Simulation summary

crystal  symmetry  case  theory  result  lab value
NaAuCO3  P6_3/mcm, No. 193  -  r2SCAN  average volume per atom 20.1 Å3/atom  -
cesium copper titanium selenide CsCu3TiSe4  P2_1/m, No. 11  -  r2SCAN  ρ 5.08 g cm⁻³; energy relative to competing phases -15 meV atom⁻¹; cohesive energy of the solid 3.90 eV per atom  -
manganese selenide MnSe2  Pnnm, No. 58  -  HSE06  calculated lowest direct bandgap 0.68 eV  -
inverse spinel NiFe2O4  P4_122, No. 91  -  r2SCAN  ρ 5.44 g cm⁻³; energy relative to competing phases -45 meV atom⁻¹; cohesive energy of the solid 5.21 eV per atom  NiFe2O4 (spinel, Fd-3m): density 5.38 g/cm³ (X-ray density)
antifluorite Rb2Te  Fm-3m  -  PBE  calculated VBM–CBM gap 1.89 eV  Rb2Te (phase not stated): band gap 3.3 eV
YMgCo2  Pmma  -  r2SCAN  magnetic moment per atom 0.80 Bohr magnetons per atom  -
nickel rhodium oxide NiRhO4  P2/m, No. 10  double counting: following, kelvin: 600  PBEsol+DMFT at 600 K, paramagnetic  E_g (DMFT, paramagnetic) 0.0 eV; DMFT quasiparticle mass enhancement m*/m_b 1.7; Sommerfeld coefficient γ per formula unit from DMFT 21.2 mJ/(mol K²); largest dynamically screened local magnetic moment along a single axis in the paramagnetic phase (DMFT) 0.5 μ_B; max. local √⟨m_z²⟩ (DMFT) 1.48 μ_B  -
Ca2PCl  R-3m, No. 166  -  HSE06  calculated lowest direct bandgap 2.55 eV  -
GdNiZnGa2Al  Cmcm, No. 63  -  r2SCAN+rVV10  shear modulus μ 66 GPa; E-modulus 162 GPa  -
half-Heusler TiCoSb  F-43m  -  r2SCAN  shear modulus μ 85 GPa; E-modulus 215 GPa  Young's modulus 196 GPa (sound velocities)
Co5O4(AsO4)2  P-1, No. 2  -  r2SCAN+U  average volume per atom 11.1 Å3/atom  -
BaPdCl6  R-3m  -  r2SCAN+rVV10  heat of formation -1.50 eV per atom  -
SiPN  Pm, No. 6  -  HSEsol  calculated VBM–CBM gap 1.30 eV  -
cesium potassium antimonide CsK2Sb  Fm-3m, No. 225  -  r2SCAN  ρ 3.43 g cm⁻³; energy relative to competing phases -25 meV atom⁻¹; cohesive energy of the solid 1.80 eV per atom  -
Na3Pt4Ge4  I-43m  -  r2SCAN  bulk modulus B_0 97 GPa  -
rubidium gold iodide RbAuI2  I4/mcm, No. 140  -  HSE06  calculated lowest direct bandgap 4.08 eV; ρ 4.90 g cm⁻³  -
HgCdO2  R-3m  -  PBEsol  average volume per atom 16.2 Å3/atom  HgCdO2 (C2/m): volume 15.04 Å³/atom (diffraction)
rubidium platinum arsenide Rb2PtAs2  Pnma, No. 62  -  HSE06  calculated VBM–CBM gap 1.68 eV  -
Ba2PdTe  R-3m  -  HSE06  calculated VBM–CBM gap 1.10 eV  -
K2S2O5  P2_1/m, No. 11  -  r2SCAN+rVV10  magnetic moment per atom 0.00 Bohr magnetons per atom  -
KLaO2  R-3m  -  r2SCAN+U  ρ 4.69 g cm⁻³  density 4.68 g/cm³ (α-NaFeO2 type, powder, directly measured, not X-ray density)
Cs4HgAs2  R-3m  -  PBE  average volume per atom 49.5 Å3/atom  -
AuGaTe2  Ibam  -  HSE06 with spin-orbit coupling  direct–fundamental bandgap difference ΔE_g in HSE06 with SOC 0.00 eV  -
potassium barium rhodium oxide K3BaRhO5  P1, No. 1  -  r2SCAN  ρ 4.16 g cm⁻³; energy relative to competing phases 75 meV atom⁻¹; cohesive energy of the solid 3.96 eV per atom  -